HSE06@PBE predicts that In3AlN4 [Pc] (+2% biaxial strain in the (001) plane) has a calculated band gap Eg of 1.16 eV.
DFT (LDA) gives AgSbCl4 [P3m1] (remark: doubtful: the cell is unstable against strain in DFT) a C11 of 38.63 GPa, a C12 of 37.36 GPa, a C13 of 12.85 GPa, a C33 of 18.50 GPa and a C44 of 4.79 GPa.
DFT-PBE gives PrFe5Ge [P63/mmc] an average volume per atom of 14.7 Å³/atom.
rigid-ion Morse (force field) gives zinc metasilicate [C2/m] (remark: doubtful: it relaxed to a cell whose proportions differ from the given one's by over 8%; without LO-TO splitting) a highest Γ-point phonon frequency of 967 cm⁻¹.
rVV10 predicts that CrNbS4 [P-6m2] (remark: doubtful) has an a of 3.241 Å, a c lattice constant of 12.13 Å, a density of 4.108 g/cm3, a nearest-neighbor distance averaged over all atoms of 2.417 Å, a shortest center-to-vertex distance in the S coordination polyhedron of 2.359 Å and a longest S–neighbour distance in the first coordination sphere of 2.475 Å.
DFT-r2SCAN gives bcc tantalum metal a C44 of 78.03 GPa, a ν_VRH of 0.352, an isotropic aggregate VP of 4.211 km/s, a polycrystalline transverse sound velocity of 2.011 km/s and a Debye temperature ΘD from the average sound velocity of 256.5 K. Experimentally, Ta (Im-3m) has a C44 of 82.49 GPa (bcc, single crystal, 300 K, adiabatic), a Poisson's ratio of 0.342 (bcc), a longitudinal speed of sound of 4100 m/s, or 4.1 km/s (bcc), a transverse speed of sound of 2.03 km/s and a Debye temperature of 240 K (calorimetric, limit at 0 K).
SCAN predicts that PdSn4 [Ccce] (remark: doubtful) has a mean density of states in a window of roughly ±0.2 eV centred on EF of 0.316 states/eV per atom.
r²SCAN+rVV10 gives Al3B5N6P2 [P3m1] an average volume per atom of 13.1 Å³/atom.
DFT (LDA) gives a nanosheet of NbReS4 an IP of 6.02 eV.
DFT-r2SCAN predicts that perovskite barium tin oxide (remark: doubtful: the pseudopotential, basis or grid may have caused an error) has an average volume per atom of 14.2 Å³/atom. Measurements on it find a volume of 13.87 Å³/atom (diffraction).
PET-OMat-S (machine-learned potential) gives Fe5Co6Pt2Cu [P4mm] a GH of 67.81 GPa, an isotropic Young's modulus in the Voigt–Reuss–Hill (VRH) scheme of 180.9 GPa, a C11 of 236.5 GPa, a C12 of 140.0 GPa, a C13 of 168.6 GPa and a C33 of 208.8 GPa.
DFT-PBE gives ZrMoN2 [P-3m1] (biaxially strained by +1.5% in the (0001) plane) an average volume per atom of 11.4 Å³/atom.
PBE+D4 gives Bi2Sb2Se3Te3 [R3m] (biaxially strained by -3% in the (0001) plane) an average volume per atom of 29.3 Å³/atom.
Stillinger-Weber (force field) predicts that ordered HgS0.5Se0.5 [P3m1] (biaxially strained by -1% in the (0001) plane) (remark: without LO-TO splitting) has a highest Γ-point phonon frequency of 342 cm⁻¹.
DFT-PBE gives CuAu2Sb2 [I4/mmm] (on the lattice of LiAu2Sb2) a nearest-neighbor distance averaged over all atoms of 2.947 Å and an average distance from the Cu site to its 16 nearest neighbors of 3.679 Å.
PBE+D3(BJ) predicts that hafnium ditelluride [P-3m1] has a lowest q = 0 optical phonon frequency ν_opt (minus sign if imaginary) of 102.8 cm⁻¹.
WC gives ordered In0.5Al0.5N [I-42d] a calculated band gap Eg of 1.46 eV. In experiments on In0.5Al0.5N (alloy, wurtzite, P63mc), the optical gap is 2.56 eV (film, sputtered on sapphire, degenerate n-type 10^20-10^21 cm-3, Burstein-Moss shifted).
DFT-PBE gives HfOs [Pm-3m] (biaxially strained by -1% in the (111) plane) an average volume per atom of 17.0 Å³/atom. Experiment gives unstrained HfOs (Pm-3m) a volume of 16.99 Å³/atom (diffraction).
DFT-PBEsol predicts that lithium aluminum nitride [I4_1/amd] has a hole effective mass (harmonic mean over directions) of 0.232 m_0.
PBE+D3(BJ) gives zinc dichloride [R-3m] a lowest q = 0 optical phonon frequency ν_opt (minus sign if imaginary) of 119.6 cm⁻¹, an orientationally averaged electronic relative permittivity εr,∞ of 3.562, an orientationally averaged refractive index in the long-wavelength limit of 1.887 and a double refraction (ne − no) of -0.192. Measurements on ZnCl2 (α, I-42d) find a refractive index of 1.713 (at 589 nm, higher of two principal indices).
DFT-PBEsol predicts that Zr3Nb3C4 [P-3m1] (5 GPa) has an a of 3.174 Å, a c lattice constant of 15.77 Å, a density of 7.247 g/cm3, a nearest-neighbor distance averaged over all atoms of 2.193 Å and a d_avg (Zr site to first-shell neighbours) of 2.254 Å.
Stillinger-Weber (force field) predicts that CdHgSSe [P3m1] has an average volume per atom of 26.4 Å³/atom.
DFT (LDA) gives ordered CuS0.5Se0.5 [P3m1] (biaxially strained by -0.75% in the (0001) plane) an out-of-plane strain ε⊥ for the (0001) orientation of 0.419 %.
DFT-r2SCAN predicts that InGaAs2 [Cm] (Cm order with 61% unlike pairs) has an a of 21.59 Å, a cell length b of 4.159 Å, a c lattice constant of 7.234 Å, a density of 5.433 g/cm3, a nearest-neighbor distance averaged over all atoms of 2.505 Å and an interaxial angle β in the conventional cell of 109.3 deg.
PBE+D3(BJ) predicts that Ge2CO2 [I-4m2] has a CBM effective mass of 0.27 m_0.
DFT-PBE gives YIn3Al2N6 [Cm] a CBM effective mass of 0.16 m_0.
SevenNet-l3i5+D3(BJ) (machine-learned potential) gives clinopyroxene magnesium metagermanate (+1.5% uniaxial strain parallel to [001]) an elastic strain energy of 1.505 meV atom⁻¹ and a uniaxial stress (tension positive) of 2.930 GPa.
DFT-PBEsol gives Heusler TiFe2Sn (biaxially strained by -1.5% in the (001) plane) (remark: without LO-TO splitting) a highest Γ-point phonon frequency of 286 cm⁻¹.
DFT-PBEsol gives Pt3Zn3Al2 [R3m] an average volume per atom of 15.9 Å³/atom.
GFN1-xTB (tight binding) gives Ga3PAs2 [P3m1] a GH of 31.12 GPa, an isotropic Young's modulus in the Voigt–Reuss–Hill (VRH) scheme of 79.74 GPa, a C11 of 107.3 GPa, a C12 of 42.72 GPa, a C13 of 33.32 GPa and a C33 of 113.5 GPa.
r²SCAN+rVV10 gives Ba2FeMoSe6 [I4/m] (3 GPa) a mean density of states in a window of roughly ±0.2 eV centred on EF of 0.818 states/eV per atom, a spin polarization near EF of 7.99 % and a largest atomic spin magnetic moment of 2.870 μ_B.
SevenNet-0 (machine-learned potential) predicts that CsTlF3 [Pm-3m] has an isotropic aggregate VP of 3.171 km/s, a polycrystalline transverse sound velocity of 1.630 km/s and a Debye temperature ΘD from the average sound velocity of 193.7 K.